crystal  symmetry  case  measured  method  remark  result
orthorhombic NiPdSi$_2$  Pmn2$_1$, orthorhombic  +1.8% shear strain between [001] and [100]  -  PW91  -  calculated band gap 0.00 eV
simple cubic barium bismuth oxide  -  -  -  WC  -  DOS near E$_F$ (about ±0.2 eV) 0.164 states/eV per atom
tetragonal ZnCuS$_2$  P$\bar{4}$m2, tetragonal  -  -  PET-OMat-S (machine-learned potential)  -  volume per atom 18.9 Å³ per atom
tetragonal hafnium dioxide  -  -2% biaxial strain in the (001) plane  -  GGA-PBEsol  -  half-trace of the in-plane stress tensor (compression negative) -13.15 GPa
tetragonal AlZnLa$_6$C$_2$  P4/mmm, tetragonal  -  -  GGA-PBE  -  volume per atom 28.4 Å³ per atom
trigonal TaMo$_3$S$_6$Se$_2$  P3m1, trigonal  -  -  PBE+D3(BJ)  -  DOS near E$_F$ (about ±0.4 eV) 0.179 states/eV per atom
tetragonal Al$_2$CuCo  P4/mmm, tetragonal  +1.5% uniaxial strain along [100]  -  r²SCAN  -  net spin moment 0.17 μB per atom
orthorhombic Pb$_2$SbVO$_6$  Pmm2, orthorhombic  -  -  GGA-PBE  -  DOS near E$_F$ (about ±0.2 eV) 0.231 states/eV per atom; spin polarization ratio near the Fermi energy 64.56 %; maximum spin magnetic moment on a single atom 0.696 μB
anatase-type stannic oxide  -  +2% uniaxial strain along [001]  unstrained SnO2 (rutile, P42/mnm): band gap 3.7 eV  DFT-LDA  -  calculated band gap 1.62 eV
cubic BaCl2  Fm-3m  +0.5% uniaxial strain along [001]  -  GLLB-SC  -  calculated direct gap E$_g$,dir 9.690 eV
CdTiO2Cl2  Pmm2  -  -  PBE+D3(BJ)  without LO-TO splitting  top zone-centre optical mode 517 cm^-1
hexagonal magnesium telluride  P6$_3$mc, hexagonal  -  -  WC  -  electron effective mass m* 0.17 mₑ
stishovite (silicon dioxide)  P4$_2$/mnm, tetragonal  +3.6% shear strain between [100] and [001]  unstrained SiO2 (amorphous): electronic permittivity 2.25  DFT-LDA  -  lowest ω$_{opt}$(Γ) (< 0 if imaginary) 215.3 cm^-1; direction-averaged optical dielectric constant 3.424
hexagonal Mo$_3$WN$_4$  P$\bar{6}$m2, hexagonal  +1% uniaxial strain along [1-100]  -  DFT-LDA  -  average transverse strain -0.236 %
rhombohedral Bi$_2$Pb$_4$S$_5$Te$_2$  R$\bar{3}$m, rhombohedral  -  -  r2SCAN+rVV10  -  calculated direct gap E$_g$,dir 0.646 eV
zinc-blende GaAs  F-43m  -  microindentation hardness 721 kgf/mm², longitudinal speed of sound 5.15 km/s (acoustic velocity for backward Brillouin scattering), transverse speed of sound 3.35 km/s (single crystal, 300 K, piezoelectrically active shear mode), Debye temperature 345 K  PET-OMat-S (machine-learned potential)  -  Vickers hardness (empirical model) 5.762 GPa; polycrystalline longitudinal elastic wave velocity v$_l$ 4.670 km/s; S-wave velocity of the polycrystalline material 2.752 km/s; θ$_D$ from elastic constants 315.5 K
trigonal Pb$_6$SeS$_2$Te$_3$  P31m, trigonal  -  -  PBE+rVV10L  -  formation energy per atom -0.32 eV/atom
tetragonal Sn$_4$CdS$_5$  I4/mmm, tetragonal  +0.75% biaxial strain in the (001) plane  -  vdW-DF-C09  -  energy difference ΔE with respect to the unstrained lattice 1.183 meV/atom; half-trace of the in-plane stress tensor (compression negative) 1.069 GPa
trigonal BiCd$_2$AsS$_6$  P$\bar{3}$1m, trigonal  P-31m order with 33% unlike pairs  -  PET-MAD-S 1.6 (machine-learned potential)  -  volume per atom 25.1 Å³ per atom
trigonal magnesium orthostannate  P$\bar{3}$m1, trigonal  -  -  PBE+U  -  calculated direct gap E$_g$,dir 2.162 eV
tetragonal Y$_2$MgO$_4$  I4/mmm, tetragonal  at 4 GPa  -  HSE06@PBE  -  calculated band gap 4.81 eV
monoclinic LiBSe$_2$  Cm, monoclinic  -  -  PET-OMat-S (machine-learned potential)  -  volume per atom 22.3 Å³ per atom
15R-carborundum  -  +0.5% uniaxial strain along [0001]  unstrained SiC (P3m1): volume 10.34 Å³/atom (diffraction)  GGA-PBEsol  -  volume per atom 10.4 Å³ per atom
LaBiAl2O6  R32  +2% biaxial strain in the (0001) plane  -  GGA-PBEsol  -  energy difference ΔE with respect to the unstrained lattice 10.95 meV/atom; half-trace of the in-plane stress tensor (compression negative) 8.107 GPa